Computed values

compound & space group & case & theory & remark & result & lab value \\
\hline
Ca2OPo & P4/nmm & - & LDA & - & calculated smallest valence-to-conduction band gap at the same k-point 1.598 eV & - \\
GaAlAsSb & Pmm2 & at 1.5 GPa & LDA & - & calculated smallest valence-to-conduction band gap at the same k-point 0.384 eV & - \\
LiLuC & F-43m & - & WC & - & calculated smallest valence-to-conduction band gap at the same k-point 0.755 eV & - \\
CdIn2GeO6 & R-3 & - & M06 & - & calculated smallest valence-to-conduction band gap at the same k-point 3.177 eV & - \\
palladium dioxide (PdO2) & P-3m1 & - & r²SCAN+D3(BJ) & - & calculated smallest valence-to-conduction band gap at the same k-point 1.655 eV & - \\
NaLiCuPS4 & I-4 & (001) in-plane biaxial strain of +1.6%, no out-of-plane cell relaxation & r²SCAN+D3(BJ) & - & calculated smallest valence-to-conduction band gap at the same k-point 2.235 eV & - \\
MgTa2O6 & P42/mnm & +1.5% biaxial strain in the (001) plane & RS-DDH & - & calculated smallest valence-to-conduction band gap at the same k-point 4.853 eV & MgTa2O6 (P42/mnm): optical gap 4.28 eV (at an unstated temperature, from the absorption edge in transmission, on a single crystal) \\
beta-gallium nitride & - & at p = 8 GPa & TASK & - & calculated smallest valence-to-conduction band gap at the same k-point 2.992 eV & GaN (zincblende, F-43m) at ambient pressure: band gap 3.3 eV (0 K) \\
Sr3SSe2 & Immm & - & revM06 & - & calculated smallest valence-to-conduction band gap at the same k-point 5.104 eV & - \\
MgZn2WP4 & I-42m & - & B1WC & doubtful & calculated smallest valence-to-conduction band gap at the same k-point 0.567 eV & - \\
SnMgSSe & P-4m2 & - & HSE06 & - & calculated smallest valence-to-conduction band gap at the same k-point 0.976 eV & - \\
AgIrS2 & R-3m & - & HSE06 & - & calculated smallest valence-to-conduction band gap at the same k-point 2.227 eV & - \\
GaAl3N4 & C2/m & at p = 8 GPa & LDA & - & calculated smallest valence-to-conduction band gap at the same k-point 3.543 eV & GaAl3N4 (alloy, P63mc): band gap 5.2 eV (film, doped, 295 K, photoluminescence) \\
Y2GaAlN4 & I-4 & using the In2GaAlN4 cell parameters & AM05 & - & calculated smallest valence-to-conduction band gap at the same k-point 2.572 eV & - \\
Sc6YGaO12 & R-3 & - & HSE06 & - & calculated smallest valence-to-conduction band gap at the same k-point 6.240 eV & - \\
Sc2OSeF2 & R-3m & - & MS1 & - & calculated smallest valence-to-conduction band gap at the same k-point 2.387 eV & - \\
NOClF4 & I4cm & at p = 1.5 GPa & rVV10 & - & calculated smallest valence-to-conduction band gap at the same k-point 2.055 eV & - \\
InAl3As2Sb2 & R3m & at p = 3 GPa & DD-PBE0 & - & calculated smallest valence-to-conduction band gap at the same k-point 1.123 eV & - \\
CsRbZn2As2 & P-3m1 & - & Hartree-Fock & - & calculated smallest valence-to-conduction band gap at the same k-point 6.332 eV & - \\
NaCaLaBr6 & P3 & - & HISS & - & calculated smallest valence-to-conduction band gap at the same k-point 5.592 eV; Hill-averaged shear modulus G_H 14.74 GPa; polycrystalline Young's modulus (Hill) 38.75 GPa; stiffness matrix element C11 50.42 GPa; stiffness matrix element C12 22.33 GPa; stiffness matrix element C13 30.02 GPa & - \\
AgAl3P2Se2 & P-4m2 & - & HSE06 & - & calculated smallest valence-to-conduction band gap at the same k-point 2.251 eV & - \\
CsInO2 & R-3m & using the RbInO2 cell parameters & LDA & - & calculated smallest valence-to-conduction band gap at the same k-point 2.427 eV & - \\
Sr2Au2MgO2Se2 & I4/mmm & - & PBEsol & doubtful: the gap is so narrow that the bands may be crossed or inverted & calculated smallest valence-to-conduction band gap at the same k-point 0.050 eV & - \\
zinc molybdate (ZnMoO4) & P21/c & (001) in-plane biaxial strain of -1.5%, no out-of-plane cell relaxation & LDA & - & calculated smallest valence-to-conduction band gap at the same k-point 4.212 eV & unstrained ZnMoO4 (P2/c): band gap 3.17 eV (powder, diffuse reflectance) \\
CsKScBiS4 & P2/m & - & PBEsol & - & calculated smallest valence-to-conduction band gap at the same k-point 1.824 eV & - \\
BiSbSTeSe & Cm & -1% (100) biaxial strain & HSE06+D3(BJ) & - & calculated smallest valence-to-conduction band gap at the same k-point 0.629 eV & - \\
indium niobate (InNbO4) & I41/a & - & HSE06 & - & calculated smallest valence-to-conduction band gap at the same k-point 3.945 eV & - \\
zinc-blende mercury sulfide & - & - & PBEsol0 & - & calculated smallest valence-to-conduction band gap at the same k-point 0.504 eV & HgS (F-43m): optical gap 0.54 eV (film, absorption edge from transmission and reflection) \\
Mg4ZnO5 & I4/m & +0.5% (100) biaxial strain & vdW-DF3-opt2 & - & calculated smallest valence-to-conduction band gap at the same k-point 3.919 eV & - \\
MgSnN2 & I-42d & - & LDA & - & calculated smallest valence-to-conduction band gap at the same k-point 1.067 eV & MgSnN2 (alloy, Fm-3m): band gap 2.3 eV \\
AuIrS2 & R-3m & - & r²SCAN0 & - & calculated smallest valence-to-conduction band gap at the same k-point 3.453 eV & - \\
Rb2InBiI6 & R3 & at p = 1 GPa & HSE06 & - & calculated smallest valence-to-conduction band gap at the same k-point 1.278 eV & - \\